Simulation summary

## CuCd(SeO3)2 (P2_1/c)
LAK results
formation energy: -1.1 eV/atom

## wurtzite CdSe
vdW-DF3-opt2 results
V/N: 29 A^3/atom
experimental value: volume = 28.05 Å³/atom (diffraction)

## Ru3Sn7 (Im-3m)
r2SCAN, corrected for spin-orbit coupling results
formation energy: -0.2 eV/atom

## L10 TiAl
MS2 results
formation energy: -0.4 eV/atom
experimental value: formation enthalpy = -72.7 kJ/mol, or -0.377 eV per atom

## rhombohedral Bi2Se3 (R-3m)
GGA-PBEsol results
V/N: 28 A^3/atom
experimental value: volume = 28.38 Å³/atom (diffraction)

## terbium iron garnet (Tb3Fe5O12)
BLYP results
remark: 4f moments left out
μ_spin(Fe): 3.55 μB

## chalcopyrite CuAlSe2 (I-42d)
r2SCAN+D3 results
length of lattice vector a: 5.562 Å
lattice parameter c: 10.996 Å
experimental value: a = 5.617, c = 10.92 Å (chalcopyrite, 298 K)

## paraelectric SbSI
r2SCAN+D4 results
length of lattice vector a: 8.712 Å
cell parameter along the b axis: 4.091 Å
lattice parameter c: 10.299 Å
experimental value: a = 8.49, b = 4.16, c = 10.1 Å (diffraction, on the paper's own axes)

## InBr3 (C2/m)
r²SCAN results
cell parameter along the b axis: 11.791 Å
lattice parameter c: 6.943 Å
∠(a, c): 108.40 °
experimental value: a = 6.646, b = 11.641, c = 6.633 Å (diffraction, on the paper's own axes)

## Ba3Ho2P4S16 (Pbcn)
revTPSS results
formation energy: -1.2 eV/atom

## perovskite KMgF3 (Pm-3m)
AM05 results
compression modulus: 67 GPa
experimental value: bulk modulus = 75 GPa (cubic perovskite, adiabatic)

## DyCuGe (P6_3mc)
vdW-DF-cx results
vL: 4.50 km s⁻¹
transverse sound velocity: 2.64 km s⁻¹
θ_Debye: 328 K